First-principles data

rutile TiO2 (#136), -2% uniaxial strain along [100] by GFN1-xTB (tight binding) => calculated smallest direct gap 1.442 eV [experimental value: unstrained TiO2 (rutile, P42/mnm): smallest direct gap = 3.2 eV]
ScLaO3 (C2/c) by DFT-HSE06 => calculated smallest direct gap 5.737 eV [experimental value: ScLaO3 (Pnma): band gap = 6.0 eV (onset of optical conductivity)]
ordered In0.75Ga0.25P (#215) by HSE06@PBE => calculated smallest direct gap 1.286 eV [experimental value: In0.75Ga0.25P (P63mc): band gap = 1.6 eV (nanostructure, 10 K, photoluminescence assigned to band-to-band emission)]
Ta2O5 (Cmmm) by r²SCANh => calculated smallest direct gap 3.973 eV [experimental value: Ta2O5 (Amm2): band gap = 4.0 eV (powder, diffuse reflectance)]
Cd3ZnS3Se (P3m1) by DFT-HSE06 => calculated smallest direct gap 1.810 eV
ZrSnO4 (P-3m1), +0.75% biaxial strain in the (0001) plane by HSE06@PBE => calculated smallest direct gap 3.563 eV
ScAlO3 (#155), -1.5% biaxial strain in the (10-10) plane by DFT-HSE06 (remark: doubtful: the step to a band edge, which was taken from another method's bands, may not hold here) => calculated smallest direct gap 6.312 eV
ordered Si0.5Ge0.5 (#8) by HSE06@PBE (remark: doubtful: the step to a band edge, which was taken from another method's bands, may not hold here) => calculated smallest direct gap 0.738 eV
LiAlO2 (P3m1) by HSE06@PBE => calculated smallest direct gap 3.705 eV
CaCNSb (R3m) by HSEsol => calculated smallest direct gap 1.245 eV
2H-AlP by DFT-HSE06 => calculated smallest direct gap 3.233 eV [experimental value: AlP (cubic, F-43m): smallest direct gap = 3.6 eV (4.2 K, at Γ point)]
monoclinic Ag2CO3, +2.4% shear strain between [100] and [010] by PBE+D3 => calculated smallest direct gap 1.158 eV
ordered Si0.125Ge0.875 (#215), -0.8% biaxial strain in the (111) plane by DFT-HSE06 => calculated smallest direct gap 1.057 eV
AlB5N6 (P-6m2) by r²SCAN+D3(BJ) => calculated smallest direct gap 3.232 eV
MgSnO2 (Pm) by r²SCAN+D3(BJ) => calculated smallest direct gap 1.970 eV
Rb4GaVF12 (P-3m1) by DFT-PBEsol => calculated smallest direct gap 1.239 eV